Crystal  Space group  Case  expt.  Method  Remark  Result
Ba<sub>2</sub>ScTaO<sub>6</sub>  No. 123  -  Ba2ScTaO6 (Fm-3m): band gap = 4.66 eV (powder, diffuse reflectance)  WC  -  calculated band gap 1.04 eV
Ag<sub>6</sub>GaSb  No. 187  -  -  rev-vdW-DF2  doubtful: it includes the strain energy of another functional's geometry  E<sub>f</sub> 0.03 eV atom⁻¹
CaMnBi<sub>2</sub>  No. 129  (110)-plane biaxial strain: -2%  -  PET-OMat-S (machine-learned potential)  -  E<sub>strain</sub> 5.095 meV atom⁻¹; average in-plane stress (σ<sub>xx</sub> + σ<sub>yy</sub>)/2 (tensile > 0) -1.484 GPa
RbKMg2F6  P4/mmm  -2.4% biaxial strain in the (001) plane  -  HSE06@PBE  -  calculated min. direct gap 10.01 eV
Si3Ge3N8  Pm  +1.2% biaxial strain in the (001) plane  -  PBE  -  V/N 11.8 A^3/atom
NaLiI<sub>6</sub>O<sub>16</sub>  No. 81  -  -  r2SCAN  -  V/N 15.5 A^3/atom
Sr<sub>2</sub>BiAsO<sub>6</sub>  No. 87  -  -  PBEsol  -  calculated min. direct gap 2.307 eV
HfTiPtSe6  P3m1  +4.5% biaxial strain in the (0001) plane  -  LDA  -  calculated band gap 0.00 eV
Zn<sub>2</sub>Ga<sub>2</sub>Te<sub>5</sub>  No. 164  -  -  LDA  -  E<sub>f</sub> -0.17 eV atom⁻¹
SnSi<sub>5</sub>  No. 156  -  -  r2SCAN  doubtful: the gap is so narrow that the bands may be inverted  electron effective mass m* 0.29 m_e
InGaO<sub>3</sub>  No. 8  ε_[010] = +1.5%, uniaxial  -  vdW-DF-C09  -  electron effective mass m* 0.19 m_e
Sn2Si4C5Ge  P3m1  -  -  rev-vdW-DF2  -  calculated band gap 0.00 eV
HfZrO4  Pmmn  +1.5% biaxial strain in the (001) plane, other dimensions held  -  PBEsol  -  electron effective mass m* 0.87 m_e
CoNi4Si10  I4/mmm  -  -  r²SCAN+rVV10  -  calculated band gap 0.00 eV
TaN  No. 194  -  -  r2SCAN  -  DOS near E<sub>F</sub> (about ±0.2 eV) 0.240 states/eV per atom
TiMoN<sub>2</sub>  No. 156  -  -  PBE  -  V/N 10.0 A^3/atom
Ta<sub>3</sub>Hf<sub>2</sub>ZrSb<sub>2</sub>  No. 6  -  -  SevenNet-0 (machine-learned potential)  -  V/N 20.0 A^3/atom
CuGeSb<sub>2</sub>Te<sub>5</sub>  No. 156  -  -  PBE+SOC  -  DOS near E<sub>F</sub> (about ±0.2 eV) 0.476 states/eV per atom
Ni9Pt2Mn  P4/mmm  -  -  PBE  -  E<sub>f</sub> -0.08 eV atom⁻¹
InGaSeTe  No. 46  (001)-plane biaxial strain: -1%  -  MACE-MPA-0 (machine-learned potential)  -  E<sub>strain</sub> 0.981 meV atom⁻¹; average in-plane stress (σ<sub>xx</sub> + σ<sub>yy</sub>)/2 (tensile > 0) -0.544 GPa
MgHfO<sub>3</sub>  No. 155  -  -  MACE-MPA-0+D3(BJ) (machine-learned potential)  without LO-TO splitting  highest-frequency Γ mode without LO–TO splitting 679 cm^-1
Ni<sub>2</sub>SSe  No. 166  -  -  vdW-DF  -  DOS near E<sub>F</sub> (about ±0.2 eV) 0.808 states/eV per atom; average v<sub>F</sub> 3.969 10⁵ m/s; Hill-averaged shear modulus G<sub>H</sub> 39.94 GPa; aggregate Young's modulus Y (VRH) 106.7 GPa; C<sub>11</sub> 157.0 GPa; C<sub>12</sub> 82.21 GPa
FeB-type TiSi  No. 62  (001)-plane biaxial strain: +2%  -  PBEsol  -  DOS near E<sub>F</sub> (about ±0.2 eV) 0.302 states/eV per atom; E<sub>strain</sub> 11.55 meV atom⁻¹; average in-plane stress (σ<sub>xx</sub> + σ<sub>yy</sub>)/2 (tensile > 0) 6.155 GPa
LaScAl<sub>2</sub>O<sub>6</sub>  No. 155  -  -  AM05  -  reciprocal of the direction-averaged inverse hole effective mass 0.975 m_e